Calculated properties

compound  symmetry  case  method  remark  result  measured
trigonal Na₂SnSTe₂  P3m1  using the Ag₂SnSTe₂ cell parameters  r2SCAN  without LO-TO splitting  highest phonon wavenumber at q = 0 (without LO–TO splitting) 246 cm^-1  -
orthorhombic ZrPtPdZn  Imm2  -  r2SCAN  -  V/N 16.4 Å³ per atom  -
tetragonal BaCaSr₄In₂O₂  I4/mmm  -  r2SCAN  -  near-Fermi-level density of states (DOS, window half-width ≈ 0.4 eV) 0.604 states/eV per atom; highest Gamma-point phonon wavenumber of the calculated cell 302.7 cm^-1  -
rhombohedral Ti₆GaC  R-3  -  r2SCAN  -  calculated band-gap energy 0.00 eV  -
rhombohedral GeSi₃  R3m  biaxial ε∥ = +1.6%, (0001) plane  GFN1-xTB (tight binding)  -  V/N 23.1 Å³ per atom  -
rhombohedral Na₂PbSe₂O₈  R-3m  -  EV93  -  directionally averaged hole effective mass (harmonic mean) 2.251 m₀  -
monoclinic bismuth orthoniobate  P2/c  -  HSE06  -  calculated Eg^dir 3.345 eV  BiNbO4 (P-1): band gap 3.36 eV (powder, diffuse reflectance)
C54 titanium disilicide  -  +2.4% axial strain in the [100] direction  HSEsol  -  V/N 13.9 Å³ per atom  unstrained TiSi2 (Fddd): volume 14.14 Å³/atom (diffraction)
tetragonal Zr₂RuIn  P4/mmm  -  SCAN+rVV10  -  near-Fermi-level density of states (DOS, window half-width ≈ 0.2 eV) 0.740 states/eV per atom; mean Fermi velocity ⟨vF⟩ 2.833 10⁵ m/s  -
tetragonal In₃Al₂P₅  I-4m2  biaxial ε∥ = +2%, (001) plane  PBEsol  -  V/N 23.7 Å³ per atom  -
Ir2CuZn5  I4/mmm  -  PBEsol  doubtful: the average over energy may be far from the value at the Fermi level itself, and can even change the other way  near-Fermi-level density of states (DOS, window half-width ≈ 0.2 eV) 0.374 states/eV per atom  -
trigonal Ga₃P₂Sb  P3m1  -  PET-OMAD-S (machine-learned potential)  -  V/N 22.7 Å³ per atom  -
rhombohedral YCd₂SbO₆  R3  using the YCd₂AsO₆ cell parameters  PBEsol  without LO-TO splitting  highest phonon wavenumber at q = 0 (without LO–TO splitting) 774 cm^-1  -
rhombohedral TiSnPtS₆  R3  pressurized to 4 GPa  r²SCAN0  -  calculated band-gap energy 1.76 eV  -
tetragonal Cs₂CdO₂  I4/mmm  -  LDA  -  V/N 25.3 Å³ per atom  -
trigonal TaV₂S₅Se  P3m1  -  PBEsol+DMFT  -  largest long-lived d-shell local moment in the paramagnetic state 0.592 Bohr magnetons; maximum equal-time d-shell moment 1.860 Bohr magnetons; quasiparticle mass renormalisation 1.452  -